DFT results

B2AsSb [P-4m2, #115] by PBE → volume 16.0 Å³ per atom
hafnium monosilicide [Cmmm, #65] by PET-MAD-S 1.6 (machine-learned potential) (remark: doubtful: it relaxed to a cell whose proportions differ from the given one's by over 8%) → volume 17.5 Å³ per atom [measured: HfSi (Pnma): volume 16.97 Å³/atom (diffraction)]